hexagonal SnTe (tin telluride) (space group No. 194) by r²SCAN -> atomic volume 33.0 Å³/atom; vs expt.: SnTe (Fm-3m): volume 31.45 Å³/atom (diffraction)
rhombohedral KBrF<sub>6</sub> (potassium hexafluorobromate) (space group No. 166) by LDA -> modulus of rigidity (Hill average) 14.12 GPa, aggregate Young's modulus Y (VRH) 37.09 GPa, C<sub>11</sub> 57.43 GPa, C<sub>12</sub> 28.69 GPa, C<sub>13</sub> 15.12 GPa
tetragonal HfTiIn<sub>4</sub>Al<sub>6</sub> (space group No. 121) by PBEsol+DMFT -> largest long-lived d-shell local moment in the paramagnetic state 0.162 μ_B, largest instantaneous d-shell magnetic moment 1.686 μ_B, effective mass enhancement 1.050
CuGeP2 (space group I-42d) by HSE06 -> calculated band gap 0.00 eV
tetragonal Sr<sub>4</sub>ZnCdPb<sub>4</sub>O<sub>2</sub>S<sub>12</sub> (space group No. 81) by HSE12s -> calculated direct band gap 2.090 eV, modulus of rigidity (Hill average) 18.49 GPa, aggregate Young's modulus Y (VRH) 48.02 GPa, C<sub>11</sub> 65.64 GPa, C<sub>12</sub> 32.05 GPa, C<sub>13</sub> 21.47 GPa
hexagonal AuNiSn (space group No. 189), biaxial ε<sub>∥</sub> = -0.8%, (11-20) plane by GGA-PBEsol -> atomic volume 16.4 Å³/atom
trigonal TaMo<sub>2</sub>Si<sub>3</sub>C<sub>6</sub> (space group No. 156) by GGA-PBEsol -> E<sub>f</sub> 0.09 eV per atom
orthorhombic La<sub>2</sub>BiAsO<sub>4</sub>Te<sub>2</sub> (space group No. 38) by GGA-PBEsol (remark: doubtful: the gap is so narrow that the bands may be inverted) -> CBM effective mass 0.14 mₑ
orthorhombic Co<sub>3</sub>Ni<sub>7</sub> (space group No. 38), uniaxially strained by +2% along [100], zero transverse strain by rMS-RPBEl -> density of states N(E) averaged over approximately E<sub>F</sub> ± 0.2 eV 0.896 states/eV per atom, spin polarization near E<sub>F</sub> -66.46 %, largest on-site spin moment 1.890 μ_B
rhombohedral InAl<sub>4</sub>P<sub>4</sub>Sb (space group No. 160) by PET-OMAD-S (machine-learned potential) -> modulus of rigidity (Hill average) 18.39 GPa, aggregate Young's modulus Y (VRH) 50.78 GPa, C<sub>11</sub> 110.6 GPa, C<sub>12</sub> 56.99 GPa, C<sub>13</sub> 41.52 GPa, C<sub>33</sub> 135.3 GPa
tetragonal Pt<sub>2</sub>Li<sub>3</sub> (space group No. 139) by GGA-PBEsol -> C<sub>33</sub> 29.77 GPa, C<sub>44</sub> 24.40 GPa, VRH Poisson's ratio 0.261, longitudinal acoustic velocity (polycrystalline average) 2.889 km s⁻¹, polycrystalline transverse sound velocity 1.644 km s⁻¹, Debye temperature Θ<sub>D</sub> from the average sound velocity 224.5 K
rhombohedral Bi<sub>2</sub>TeI (space group No. 166), biaxial ε<sub>∥</sub> = -1.6%, (0001) plane by rev-vdW-DF2 -> calculated band gap 0.00 eV
tetragonal Y<sub>2</sub>W (space group No. 139) by r²SCAN -> density of states N(E) averaged over approximately E<sub>F</sub> ± 0.2 eV 1.451 states/eV per atom, ⟨v<sub>F</sub>⟩ 3.386 10⁵ m/s
trigonal La<sub>2</sub>CCl<sub>2</sub> (space group No. 164) by rVV10 -> incompressibility 37 GPa
Ta2Ru3 (space group C2/m) by r²SCAN -> density of states N(E) averaged over approximately E<sub>F</sub> ± 0.2 eV 0.917 states/eV per atom
triclinic tetrathiafulvalene (C<sub>6</sub>H<sub>4</sub>S<sub>4</sub>), P = 0.5 GPa by r2SCAN+D3(BJ) (remark: without LO-TO splitting) -> highest Γ-point phonon frequency 3231 cm^-1
orthorhombic AgFeSnSe<sub>4</sub> (space group No. 74), biaxial ε<sub>∥</sub> = +2%, (001) plane by TM -> magnetization M 0.14 μ_B/atom
rock-salt cadmium oxide, +2% biaxial (001) strain at constant perpendicular cell length by GGA-PBEsol -> density of states N(E) averaged over approximately E<sub>F</sub> ± 0.2 eV 0.228 states/eV per atom, ⟨v<sub>F</sub>⟩ 2.226 10⁵ m/s, ΔE vs. the undeformed cell 9.618 meV/atom, mean in-plane stress (negative in compression) 5.612 GPa
tetragonal Ru<sub>2</sub>NiAl<sub>3</sub> (space group No. 123), cell parameters taken from Fe<sub>2</sub>NiAl<sub>3</sub> by r²SCAN -> calculated band gap 0.00 eV
CrGaF6 (space group R-3), on the lattice of CrAlF6 by r²SCAN -> largest on-site spin moment 2.737 μ_B
SrCa4MgS6 (space group C2/m) by MS-PBEl -> calculated direct band gap 3.635 eV
monoclinic Hf<sub>3</sub>PtS<sub>6</sub>Se<sub>2</sub> (space group No. 12) by HSE06 -> calculated band gap 1.32 eV
Hf2Mn3Ni (space group R-3m) by r²SCAN -> density of states N(E) averaged over approximately E<sub>F</sub> ± 0.2 eV 0.895 states/eV per atom
monoclinic SrS<sub>4</sub> (strontium tetrasulfide) (space group No. 15) by GGA-PBEsol -> calculated band gap 0.00 eV